Simulation summary

We ran DFT-PBEsol on Cs4PdNiSb4 (C2/m) (on the lattice of Cs4PdNiAs4) and found that its mean NN distance is 2.903 Å and its ⟨d_NN⟩ (Sb site, 3-fold coordination) is 2.634 Å.

When H12CuSnN2O6 (P-1) (-1.5% biaxial strain in the (100) plane) is calculated with MS2, the magnetic moment per atom is 0.0 μB per atom.

When sillimanite (Al2SiO5) (Pnma) (+2% uniaxial strain along [001], other dimensions held) is calculated with PBE+D3, the computed energy band gap is 4.9 eV. Experimentally, unstrained Al2SiO5 (Pnma) has a band gap of 9.1 eV (single crystal, XPS valence edge plus core-level electron energy loss onset).

We ran PBEsol+D3(BJ) on NaIF2 (R-3m) and found that its E_f is -1.8 eV atom⁻¹.